crystal, symmetry, system, measured, method, result
CaMnO8S2, "C2/m, No. 12", -, -, optB88-vdW, magnetic moment 0.42 μB per atom
ordered CsSr0.5Ca0.5I3, "Fm-3m, No. 225", -, -, PET-MAD-S 1.6 (machine-learned potential), bulk modulus 15 GPa
ordered ZrTa0.5Nb0.5Ge, "Immm, No. 71", (001) plane strained biaxially by -3%, -, PET-OMat-S (machine-learned potential), volume 18.0 Å³ per atom
AsNY2, "P4/mmm, No. 123", -, -, PBEsol, lowest optical phonon at the zone centre (negative if imaginary) -177.8 cm⁻¹
As2HgO6, "P-31m, No. 162", -, -, PET-OMat-S (machine-learned potential), mean lattice thermal conductivity at 300 K 6.420 W/(m K); lattice thermal conductivity across the c axis at 300 K 8.216 W/(m K); lattice thermal conductivity along the c axis at 300 K 2.830 W/(m K); mean lattice thermal conductivity at 300 K with a single isotope of each element 6.444 W/(m K)
HfP6Sc3Ti2, "C2/m, No. 12", -, -, r²SCAN, formation energy -1.50 eV per atom
CrAlS3, Cmc21, -, -, rVV10, volume 19.7 Å³ per atom
ordered Ga0.5Al0.5BP2, "Pm, No. 6", (100) plane strained biaxially by -1.6%, -, MACE-MPA-0 (machine-learned potential), "energy relative to the unstrained cell 4.833 meV/atom; mean in-plane stress, positive in tension -3.089 GPa"
antimony, "C2/m, No. 12", -, Sb (R-3m): volume 30.14 Å³/atom (diffraction), HSE06+D3(BJ), volume 28.6 Å³ per atom
GaInP3Sc, "P6_3mc, No. 186", constrained to the InGaAlP3 lattice, -, r²SCAN, mean electronic relative permittivity 9.005; long-wavelength refractive index (mean over directions) 3.001
ordered CdS0.25Se0.5Te0.25, "R3m, No. 160", (10-10) plane strained biaxially by -1%, -, r²SCAN, volume 29.2 Å³ per atom
CaCuZn, Imma, -, -, r2SCAN+SOC, formation energy -0.17 eV per atom